First-principles data

compound, space group, functional, volume [Å³/atom], observed
monoclinic NaRbSb2O6, C2/m, r2SCAN+rVV10, 16.9, -
tetragonal AuY2GdO4, P4/mmm, PBE, 17.5, -
hexagonal V2YB6, P6/mmm, PBE, 9.0, -
LiH, I-43d, PBE, 9.7, LiH (Fm-3m): volume 8.16 Å³/atom (diffraction)